crystal; space group; system; method; remark; result; measured
IrMn; P4/mmm, #123; +2.4% biaxial strain in the (001) plane; SCAN; -; magnetization M 0.00 Bohr magnetons per atom; -
ordered Ga0.5Al0.5As; P3m1, #156; -2.4% biaxial strain in the (0001) plane; DFT-PBE; -; mean atomic volume 23.1 Å^3/atom; -
high-pressure rhombohedral KO3Cl; -; -; DFT (r2SCAN); -; "arithmetic mean of the Voigt and Reuss shear moduli 11.78 GPa; VRH-averaged elastic modulus E 29.35 GPa; elastic stiffness c11 45.53 GPa; elastic stiffness c12 14.10 GPa; elastic stiffness c13 15.13 GPa"; -
Hf3GeSi2N8; Pm, #6; -; DFT-PBEsol; doubtful; reciprocal of the direction-averaged inverse hole effective mass 1.940 m₀; -
B2 RuTi; -; -; MACE-MPA-0 (machine-learned potential); -; mean atomic volume 14.6 Å^3/atom; volume = 14.47 Å³/atom (diffraction)
TaSn2S3Se3; P3m1, #156; -; DFT (LDA); -; DOS near EF (about ±0.2 eV) 0.235 states/eV per atom; -
dimagnesium plumbide; Fm-3m, #225; -1.5% uniaxial strain along [001]; EAM (force field); -; "strain energy -0.090 meV atom⁻¹; tension-positive uniaxial stress 0.058 GPa"; -
GeSiAs2O; Cc, #9; -2.4% biaxial strain in the (100) plane; DFT (LDA); -; conduction-band effective mass 0.31 m₀; -
Al4P3As; Cm; +1.2% biaxial strain in the (001) plane; DFT-PBE; -; "length of lattice vector a 13.20 Å; b 3.979 Å; c-axis lattice parameter 6.759 Å; density 2.626 g/cm³; ⟨dNN⟩ 2.404 Å; shortest center-to-vertex distance in the P coordination polyhedron 2.381 Å"; -
Ba2NiWS6; Fm-3m; -; DFT (r2SCAN); doubtful: it includes the strain energy of another functional's geometry; E_form -1.14 eV per atom; -
Fe2OS; R-3m, #166; -; DFT-PBEsol; not the ground state; mean atomic volume 11.4 Å^3/atom; -
ZrNbC2; R-3m, #166; -; DFT (LDA); -; "DOS near EF (about ±0.2 eV) 0.313 states/eV per atom; mean magnitude of the group velocity on the Fermi surface 6.339 10⁵ m/s"; -
Au2CuSn3; P6_3/mmc, #194; -2.25% biaxial strain in the (0001) plane, other dimensions held; DFT (r2SCAN); -; "⟨dNN⟩ 2.672 Å; shortest center-to-vertex distance in the Cu coordination polyhedron 2.611 Å; longest center-to-vertex distance in the Cu coordination polyhedron 2.694 Å"; -
fcc wolfram; -; -; DFT (LDA); -; DOS near EF (about ±0.2 eV) 1.306 states/eV per atom; -
Hf5Nb3C8; P4/mmm; -1.5% biaxial strain in the (100) plane; DFT-PBEsol; -; "c-axis lattice parameter 17.91 Å; density 11.45 g/cm³; ⟨dNN⟩ 2.222 Å; shortest center-to-vertex distance in the Nb coordination polyhedron 2.179 Å; longest center-to-vertex distance in the Nb coordination polyhedron 2.266 Å; out-of-plane strain ε⊥ for the (100) orientation 0.861 %"; -
rock-salt scandium monoantimonide; Fm-3m, #225; -; DFT-PBE; -; "elastic stiffness c44 22.79 GPa; Poisson's ratio (Hill) 0.276; polycrystalline longitudinal sound velocity 4.561 km/s; S-wave velocity of the polycrystalline material 2.539 km/s; Debye temperature from elastic wave velocities 285.9 K"; -